DFT results

Calculations on SrPbCrNbO6 [F-43m] ((001) biaxial strain, ε = -2.25%) with PET-OMat-S (machine-learned potential) yield a V/N of 12.6 Å3/atom. With PBE+U, we obtain for CuCrO2 (cuprous chromite) [C2/m] a V/N of 11.5 Å3/atom. When CuCrO2 (R-3m) is measured, the volume is 10.91 Å³/atom (diffraction). Calculations on Na6SbBi [P-6m2] with PET-MAD-S 1.6 (machine-learned potential) yield a V/N of 29.9 Å3/atom. Calculations on In5Ga3N8 [P-4] ((001) biaxial strain, ε = -0.5%) with GGA-PBE yield a V/N of 14.3 Å3/atom. With revPBE+D3(BJ), we obtain for AuBi4 [Ccce] a V/N of 28.8 Å3/atom. Calculations on KNaH2S2 [Pm] ((001) biaxial strain, ε = -1%) with r²SCAN yield a V/N of 20.1 Å3/atom. With r2SCAN+rVV10, we obtain for PbNbCSn [R3m] a V/N of 22.5 Å3/atom. With GGA-PBE, we obtain for Ni3Fe [Pmmn] ((001) biaxial strain, ε = +3%) a V/N of 11.5 Å3/atom. Measurements on unstrained Ni3Fe (Pm-3m) find a volume of 11.14 Å³/atom (diffraction).